First-principles data

Within HSE06 hybrid DFT, orthorhombic Br1 F3 Pd1 Tl2 (space group Amm2, #38) is found to have a longest center-to-vertex distance in the Pd coordination polyhedron of 2.014 Å.
Within r2SCAN meta-GGA, HfFe2Al (space group Fm-3m) is found to have a calculated band-gap energy of 0.00 eV.
hexagonal Co1 La1 (space group P6₃/mmc, #194) ((0001) in-plane biaxial strain of -0.5%) was studied in MACE-MPA-0 (machine-learned potential), where its volume equals 22.3 A^3/atom.
Within TASK, tetragonal ordered In₀.₂₅Ga₀.₅Al₀.₂₅As (space group I4̄, #82) is found to have a calculated band-gap energy of 1.81 eV.
In experiments on Cl4 K1 Tl1 (I41/a), the volume is 30.33 Å³/atom (diffraction). Within r2SCAN meta-GGA, tetragonal Cl4 K1 Tl1 (space group I4₁/a, #88) is found to have a volume of 30.6 A^3/atom.
monoclinic Ga1 Mg1 (space group C2/m, #12) (uniaxial [001] strain of +0.8%) was studied in r2SCAN meta-GGA (remark: doubtful: the cells may differ in a second way, such as a distortion that only some of them made, so their differences needn't come from the stated change), where its ⟨ε⊥⟩ equals -0.495 %.
Within r2SCAN meta-GGA, Rb3SbF6 (space group R3) (+1% biaxial strain in the (0001) plane) (remark: doubtful) is found to have a CBM effective mass of 1.22 mₑ.
Within r2SCAN meta-GGA, monoclinic Au4 V1 (space group C2/m, #12) (ε_biax = +3% in the (100) plane, all other strains zero) is found to have a calculated band-gap energy of 0.00 eV.
monoclinic B1 Hf1 Zr1 (space group P2/m, #10) (ε_biax = +1.6% in the (001) plane, all other strains zero) was studied in MACE-MPA-0 (machine-learned potential), where its energy difference ΔE with respect to the unstrained lattice equals 9.277 meV per atom and its average of the two in-plane principal stresses (tension taken as positive) equals 5.469 GPa.
Within HISS, CrBiTe2 (space group R-3m) is found to have a net magnetization of 0.00 μB per atom.
Within DFT-LDA, orthorhombic Cu3 Mn1 Ni1 Pd4 (space group Fmm2, #42) (at 6 gigapascals) is found to have a density of states within about 0.2 eV of the Fermi energy of 0.624 states/eV per atom, a spin polarisation in the vicinity of the Fermi level of -0.29 % and a highest spin magnetic moment among all atomic sites of 3.499 μB.
orthorhombic As4 Ba2 Cr4 N1 (space group Pmmm, #47) (ferromagnetic) was studied in DFT (PBEsol), where its volume equals 19.1 A^3/atom.
Hf2TiFe4Ge4 (space group Immm) was studied in MACE-MPA-0 (machine-learned potential), where its volume equals 14.7 A^3/atom.
cubic Fe15 Pt1 (space group Pm3̄m, #221) was studied in MACE-MPA-0 (machine-learned potential), where its volume equals 12.2 A^3/atom.
cubic Ba2 Co1 O6 Os1 (space group Fm3̄m, #225) was studied in AM05 (remark: not the ground state), where its density of states within about 0.2 eV of the Fermi energy equals 0.817 states/eV per atom, its spin polarisation in the vicinity of the Fermi level equals 21.27 % and its highest spin magnetic moment among all atomic sites equals 2.558 μB.
Within DFT (PBEsol), monoclinic C4 Si4 Sn1 Ti1 (space group Cm, #8) is found to have a calculated band-gap energy of 0.00 eV.